First-principles data

Within rVV10, ZrPt2S5Se in Cm is found to have a theoretical smallest direct gap of 0.511 eV. NiAuIn2 intermetallic in P-3m1 was studied in r2SCAN meta-GGA, where its formation energy equals -0.22 eV per atom. Within r2SCAN meta-GGA, Ga4CO4 in Cmc21 (remark: doubtful) is found to have a hole mass (harmonic mean over directions) of 0.854 m_e. TiVMoSnS8 in P2/m was studied in HSE06+D3(BJ), where its formation energy equals -0.92 eV per atom. magnesium cadmium oxide (MgCdO2) in R-3m was studied in vdW-DF-cx, where its volume equals 11.4 Å³ per atom. Within r2SCAN meta-GGA, AlHfZn4 in P6/mmm is found to have a resistivity times mean free path, ρλ (along c) of 10.80 10⁻¹⁶ Ω m². CsRbPbBrI3 in Imm2 was studied in r2SCAN meta-GGA, where its density equals 4.167 g/cm³, its mean distance to the nearest neighbour equals 3.274 Å, its lattice constant a equals 5.911 Å, its lattice constant b equals 6.251 Å, its lattice constant c equals 19.12 Å and its mean distance from Cs to its 9 nearest neighbours equals 4.150 Å. Within DFT (PBEsol), BaSr2ZrAl2O9 in P-3m1 (-1% biaxial strain in the (0001) plane) is found to have a lowest optical phonon at the zone centre (negative if imaginary) of 102.5 cm⁻¹. Li5PS in P4/mmm was studied in DFT (PBEsol), where its long-wavelength refractive index (mean over directions) equals 2.416 and its birefringence (extraordinary less ordinary index) equals -0.012. Within r2SCAN meta-GGA, Cd3ZnS3Te in R3m (remark: without LO-TO splitting) is found to have a highest zone-center phonon frequency of 273 cm⁻¹. Within DFT (PBEsol), Ga3InNAs3 in Amm2 is found to have a theoretical band gap of 0.00 eV. Within r2SCAN meta-GGA, Al4N2AsSb in Pmm2 is found to have a density of states within about 0.4 eV of the Fermi level of 0.167 states/eV per atom. V2Nb2CN3 in Pmm2 was studied in r2SCAN meta-GGA, where its electron-phonon coupling constant λ equals 0.356 and its electrons' mean free path at 300 K equals 3.867 nm. ScAsS2 in P1 was studied in PET-MAD-S 1.6 (machine-learned potential) (remark: without LO-TO splitting), where its highest zone-center phonon frequency equals 370 cm⁻¹. Within MACE-MPA-0 (machine-learned potential), Ca2NiPtGa intermetallic in Imm2 is found to have a shear modulus (Hill average) of 32.92 GPa, a Young's modulus (Hill average) of 83.80 GPa, a Poisson's ratio (Hill average) of 0.273, a longitudinal speed of sound in a polycrystal of 4.031 km/s, a transverse speed of sound in a polycrystal of 2.252 km/s and an elastic Debye temperature of 272.1 K. Within r²SCAN+D3(BJ), Sc3Ru2Al intermetallic in P4/mmm is found to have a formation energy of -0.65 eV per atom. gallium sulfide (GaS) in Pnnm (+2% uniaxial strain along [100], other dimensions held) was studied in RS-DDH, where its theoretical smallest direct gap equals 2.908 eV. As measured, unstrained GaS (P63/mmc) has a smallest direct gap of 2.79 eV (powder, diffuse reflectance). Within r2SCAN meta-GGA, In4PAsSb2 in P-42m is found to have a theoretical band gap of 0.00 eV. Pb2ZrTiO6 in Cm was studied in SCAN, where its theoretical band gap equals 3.20 eV. Within PET-MAD-S 1.6 (machine-learned potential), BaCdGa2Al intermetallic in I-4m2 is found to have a volume of 23.7 Å³ per atom. Within r²SCAN+rVV10, LiHfPtGa intermetallic in F-43m is found to have a hole mass (harmonic mean over directions) of 0.565 m_e. Within DFT (PBEsol), PtPbAsO6 in P312 is found to have a formation energy of -1.01 eV per atom. Ag2CdSiSe4 in I-42m was studied in B3LYP+SOC, where its volume equals 27.3 Å³ per atom. KCaI2Br in P1 (+3% biaxial strain in the (001) plane) was studied in PET-MAD-S 1.6+D3(BJ) (machine-learned potential), where its energy relative to the unstrained cell equals 4.637 meV/atom and its mean in-plane stress, positive in tension equals 0.634 GPa.